{"compound": "FeMoP", "space_group": "No. 62", "method": "r2SCAN meta-GGA", "remark": "the magnetic order is undecided", "largest atomic moment [μB]": 0.44, "magnetisation [T]": 0.00, "size of the spin polarisation at Fermi level [%]": 0.0, "lead of parallel spins over the best other order [meV per magnetic atom]": -4}
{"compound": "orthorhombic neodymium manganite", "experiment": "ordered moment = 3.22 μB (for Mn, 1.5 K, neutron powder diffraction)", "method": "r2SCAN meta-GGA", "remark": "4f moments left out", "largest atomic moment [μB]": 3.39, "magnetisation [T]": 0.79, "size of the spin polarisation at Fermi level [%]": 100, "lead of parallel spins over the best other order [meV per magnetic atom]": 12}
{"compound": "Tl6Sr7Br2", "space_group": "No. 225", "method": "r2SCAN+rVV10", "largest atomic moment [μB]": 0.30, "magnetisation [T]": 0.08, "size of the spin polarisation at Fermi level [%]": 17}
{"compound": "Pa3Mo", "space_group": "Fm-3m", "method": "r2SCAN meta-GGA", "remark": "the magnetic order is undecided", "largest atomic moment [μB]": 0.24, "magnetisation [T]": 0.14, "size of the spin polarisation at Fermi level [%]": 16, "lead of parallel spins over the best other order [meV per magnetic atom]": 1}